[r2SCAN meta-GGA] cubic CsCdCl3 (space group Pm-3m): lattice constant a = 5.260 Å, density = 4.013 g/cm³, mean distance to the nearest neighbour = 2.848 Å [measured: a = 5.2 Å (diffraction); CsCdCl3 (P63/mmc): density = 3.96 g/cm³ (single crystal, measured density)]
[DFT (PBEsol)] trigonal GaBNP (space group #156): lattice constant a = 3.179 Å, lattice constant c = 5.352 Å, density = 4.448 g/cm³, mean distance to the nearest neighbour = 1.773 Å, shortest distance from B to its first shell of neighbours = 1.576 Å, longest distance from B to its first shell of neighbours = 1.576 Å